cubic ordered In0.75Al0.25P (No. 215), (001)-plane biaxial strain: -2.4% by r2SCAN meta-GGA → static dielectric constant 11
wurtzite lithium bromide, uniaxial [1-100] strain of -1.5% by DFT (PBEsol) → static dielectric constant 5 [observed: unstrained LiBr (Fm-3m): static permittivity = 13.25]
orthorhombic As1 Ga3 P2 (No. 44) by DFT (PBEsol) (remark: doubtful) → static dielectric constant 14
sellaite (magnesium fluoride), rutile-type starting structure by DFT-LDA → static dielectric constant 5 [observed: static permittivity = 5.289 (powder, 300 K, capacitance at 1 kHz)]
rhombohedral ordered Sc0.5In0.5N (No. 166) by r2SCAN meta-GGA → static dielectric constant 40
tetragonal B1 Cl1 N2 Sn1 (No. 119) by DFT (PBEsol) → static dielectric constant 17
AlN (aluminum nitride) by revPBE → static dielectric constant 9 [observed: static permittivity = 9.14 (wurtzite, 300 K, reflectivity)]
orthorhombic Al2 Lu1 O6 Y1 (No. 44), using the LaYAl2O6 cell parameters by DFT (PBEsol) → static dielectric constant 60
wurtzite GaN (P63mc), +3% biaxial strain in the (0001) plane by DFT (PBE) → static dielectric constant 12 [observed: unstrained GaN (wurtzite, P63mc): static permittivity = 9]
Sc5GaN6 (C2/m) by DFT (PBEsol) (remark: doubtful) → static dielectric constant 56
NaSnP (P63mc), +3% biaxial strain in the (10-10) plane by DFT (PBE) (remark: doubtful) → static dielectric constant 17
tetragonal ordered CsCl0.5Br0.5 (No. 123), (001)-plane biaxial strain: +3% by DFT (PBEsol) → static dielectric constant 12
Ga2Al2GeO8 (C2/m) by DFT (PBEsol) → static dielectric constant 10
cubic Cs2SeBr6 (cesium hexabromoselenate) (No. 225), uniaxial strain ∥ [111]: +2.4%, transverse dimensions constant by DFT (PBEsol) → static dielectric constant 8
trigonal Al1 B1 N2 (No. 156), uniaxial [0001] strain of +2.4% by DFT (PBEsol) → static dielectric constant 10
InGaO3 (R32), -1.5% biaxial strain in the (10-10) plane by DFT (PBE) → static dielectric constant 15
elpasolite cesium lithium yttrium chloride (No. 225), uniaxial strain ∥ [110]: +2%, transverse dimensions constant by r2SCAN meta-GGA → static dielectric constant 11
orthorhombic ordered Ge0.75Si0.25O2 (No. 65) by DFT (PBEsol) → static dielectric constant 13
CdAs2O6 (P-31m), +1.5% biaxial strain in the (0001) plane, other dimensions held by DFT (PBEsol) → static dielectric constant 12
spinel Y2CdS4 (No. 227), external pressure of 1.5 GPa by r2SCAN+D3(BJ)-ATM → static dielectric constant 12
hexagonal Be3 Na2 S4 (No. 187), +2.4% biaxial strain in (0001), no Poisson relaxation by DFT (PBEsol) → static dielectric constant 7
GeSiO4 (Cmmm), +1.5% shear strain between [010] and [100] by DFT (PBE) → static dielectric constant 13
orthorhombic ordered Ge0.25Si0.75O2 (No. 65), (001)-plane biaxial strain: -0.5% by DFT (PBEsol) → static dielectric constant 11
cubic K2SiF6 (Fm-3m), +1.5% uniaxial strain along [111] by DFT (PBEsol) → static dielectric constant 6
rhombohedral Ca3WO6 (tricalcium tungstate) (No. 148), external pressure of 8 GPa by DFT (PBEsol) → static dielectric constant 12 [observed: Ca3WO6 (P21/c) at ambient pressure: static permittivity = 15.3 (polycrystal, microwave dielectric measurement)]
tetragonal ordered Hf0.5Zr0.5O2 (No. 115), (001)-plane biaxial strain: +0.5% by DFT (PBEsol) → static dielectric constant 67 [observed: Hf0.5Zr0.5O2 (alloy, Pca21): static permittivity = 36 (10 nm film, 1 kHz, zero bias, oxygen-rich (10 s ozone dose), ferroelectric, small-signal capacitance)]
Mo2S3Se (P3m1), -0.5% uniaxial strain along [11-20] by PBE+D3(BJ) → static dielectric constant 13
SrZnNF (P4/nmm) by DFT (PBEsol) → static dielectric constant 33
trigonal Bi2 O6 Sr1 (No. 162), uniaxial [0001] strain of -1.5% by DFT (PBEsol) → static dielectric constant 12
KCl (potassium chloride) by DFT (PBE) → static dielectric constant 6 [observed: static permittivity = 4.68 (face-centered cubic, at 1 MHz)]
ZnGa2S4 (I-4), on the lattice of ZnGa2Se4 by DFT (PBEsol) → static dielectric constant 10
3R delafossite YCuO2, uniaxial [0001] strain of +1% by DFT (PBEsol) → static dielectric constant 11